Crystal & Space group & Case & observed & Functional & Remark & Result \\
\hline
TaTe3 & P2_1/m, no. 11 & neutral vacancy on the Te sublattice (site 5 of 6), 32-site supercell & - & r2SCAN0 & doubtful: the moment doesn't fit the electron count, so bands are partly filled on this k-mesh & total magnetization of the cell 1 μB; maximum atom-resolved spin moment 0.303 μB \\
La2MoO6 & I4_1/acd, no. 142 & Pt-for-Mo substitution, 1 in every 4 substituted & - & r²SCAN & - & unit-cell parameter a 5.778 Å; unit-cell parameter c 32.39 Å; relative variation of the volume per atom 0.037 % \\
Fe2Co & P-3m1, no. 164 & - & - & r²SCAN & - & volume 11.4 Å^3/atom \\
Zr6PtSb2 & P31m, no. 157 & Pb-for-Sb substitution, 1 in every 12 substituted & - & HSE & - & average DOS within approximately ±0.4 eV of the Fermi level 0.508 states/eV per atom \\
NiAuSn2 & Pmmn & (010) surface, 9.0 Å film & - & HSE03 & doubtful: it includes the strain energy of another functional's geometry & γ_surf 0.69 J m-2 \\
Ga3PAs2 & Pm, no. 6 & - & - & r²SCAN & - & incompressibility 78 GPa \\
hashemite (barium chromate) & - & (100) facet, d_slab = 13.5 Å & - & HSEsol & - & ionization potential (IP) 6.71 eV \\
AgCu2(11-20) slab & P-3m1, no. 164 & d_slab = 6.7 Å & - & GGA-PBEsol & doubtful: the k-mesh, or the interpolation on it, may be too coarse & average DOS within approximately ±0.2 eV of the Fermi level 0.265 states/eV per atom \\
Mg3Cd4ZnO8 & Pmm2, no. 25 & neutral vacancy on the Mg sublattice (site 2 of 2), 32-site supercell & - & HISS & - & calculated maximum bandgap in the neighbourhood of the Fermi energy 1.479 eV; calculated energy separation between the highest filled and lowest empty states 0.462 eV; total magnetization of the cell 2 μB; maximum atom-resolved spin moment 0.493 μB \\
Ca4Mg5Sc & P4/mmm, no. 123 & - & - & r²SCAN & - & unit-cell parameter a 3.825 Å; unit-cell parameter c 20.16 Å; volumetric mass density 1.839 g/cm3; mean nearest-neighbour distance 3.349 Å; smallest interatomic separation 3.164 Å \\
CaIrGaSn(010) slab & Cmc2_1, no. 36 & d_slab = 10.5 Å & - & SCAN+rVV10 & - & work function Φ 3.00 eV \\
SrMg2Rh2 & I4/mmm, no. 139 & Li-for-Mg substitution, 1 in every 10 substituted & - & r2SCAN+rVV10 & - & substitution energy 1.02 eV \\
Pb4CdSeSTe3 & Cm, no. 8 & - & - & r²SCAN & - & volumetric mass density 7.734 g/cm3; mean nearest-neighbour distance 3.008 Å; unit-cell parameter a 14.73 Å; b-axis lattice constant 4.432 Å; unit-cell parameter c 10.88 Å; angle β between the conventional lattice vectors a and c 119.8 degrees \\
beta-molybdenum monoboride(100) slab & - & d_slab = 7.8 Å & - & vdW-DF3-opt2 & - & work function Φ 4.69 eV \\
WMoS3Se & Pmc2_1, no. 26 & two-dimensional crystal, 2 ML & - & optB88-vdW & doubtful & ionization potential (IP) 5.93 eV \\
nickel selenite (NiSeO3) & Pnma, no. 62 & (100) facet, d_slab = 5.8 Å & - & PET-OMat-S (machine-learned potential) & not the ground state & γ_surf 0.53 J m-2 \\
Cu2P & - & film with its surfaces parallel to the (111) planes, roughly 12 angstroms thick & - & HISS+SOC & - & calculated band gap Eg 0.00 eV \\
CoCu5Al4(010) slab & C2/m, no. 12 & d_slab = 5.9 Å & - & PET-OMat-S (machine-learned potential) & - & γ_surf 1.34 J m-2 \\
RuNi2Cu & R3m & (11-20) surface, 5.1 Å film & - & PBEsol+DMFT & - & largest paramagnetic-state d-shell local moment at long times 0.615 μB; largest instantaneous d-shell magnetic moment 1.683 μB; ratio of the quasiparticle effective mass to the band mass 2.180 \\
LaYGeSe & R3m, no. 160 & - & - & GGA-PBEsol & - & volume 26.3 Å^3/atom \\
indium(I) selenide (In2Se) & P-3m1, no. 164 & - & - & r2SCAN+rVV10 & - & average DOS within approximately ±0.2 eV of the Fermi level 0.287 states/eV per atom; average band velocity magnitude at EF 8.443 10⁵ m/s \\
wolframite-type MgMoO4 & P2/c & Ti substituting for Mo, 1 in 4 & undoped MgMoO4 (C2/m): band gap 4.97 eV (single crystal, optical absorption edge) & r2SCAN+D3(BJ)-ATM & - & calculated maximum bandgap in the neighbourhood of the Fermi energy 1.777 eV; calculated energy separation between the highest filled and lowest empty states 0.894 eV \\
Ag2Al7(11-20) slab & P-31m, no. 162 & d_slab = 5.1 Å & - & r²SCAN & - & γ_surf 0.86 J m-2 \\
WFePd6 & P4/mmm, no. 123 & neutral antisite Pd on the Fe sublattice, 32-site supercell & - & r²SCAN & - & mean radial displacement of the defect's first coordination shell (positive outward) 0.046 Å; maximum atomic displacement in the host lattice 0.077 Å \\